First-principles data

formula; symmetry; case; method; remark; result; observed
TaHf7N4; P3m1; -0.8% biaxial strain in the (0001) plane; PET-OMat-S (machine-learned potential); -; "E(ε) − E(0) 2.268 meV/atom; average of the two in-plane principal stresses (tension taken as positive) -3.013 GPa"; -
Hf₂MoSiC₄; P3m1; -; DFT-HSE06; -; average DOS within approximately ±0.2 eV of the Fermi level 0.212 states/eV per atom; -
bismuth disulfide (BiS₂); C2/m; -; DFT-PBEsol; -; V/N 23.2 Å³/atom; -
Zr3S4Te2; P3m1; at 6 GPa; vdW-DF2; -; average DOS within approximately ±0.2 eV of the Fermi level 0.267 states/eV per atom; -
niobium monosulfide (NbS); P6̄m2; +1.5% (0001) biaxial strain; WC; -; "average DOS within approximately ±0.2 eV of the Fermi level 0.653 states/eV per atom; avg. Fermi velocity vF 5.379 10⁵ m/s"; -
antimony (Sb); Imma; -; MACE-MPA-0+D3(BJ) (machine-learned potential); -; V/N 29.8 Å³/atom; Sb (R-3m): volume = 29.99 Å³/atom (78 K, diffraction)
ZrMo₃S₈ (zirconium molybdenum sulfide); Imm2; -1% (010) biaxial strain; rev-vdW-DF2; -; theoretical energy band gap 0.00 eV; -
YScCO; P6₃mc; in the unit cell of YAlCO; DFT-PBEsol; -; median optical transition energy E_med 3.882 eV; -
SrCa₂PbTe₄ (strontium calcium lead telluride); P2/m; -; DFT-PBEsol; -; K0 40 GPa; -
YGa₂AlN₄ (yttrium gallium aluminum nitride); I4̄; -; SevenNet-l3i5 (machine-learned potential); -; V/N 13.0 Å³/atom; -
InPd4BiSb2; P1; -; BEEF-vdW; -; average DOS within approximately ±0.4 eV of the Fermi level 0.444 states/eV per atom; -
Ru₂CoPt₄Ti intermetallic; P4/mmm; -; PET-OMat-S (machine-learned potential); not the ground state; E_f -0.32 eV atom⁻¹; -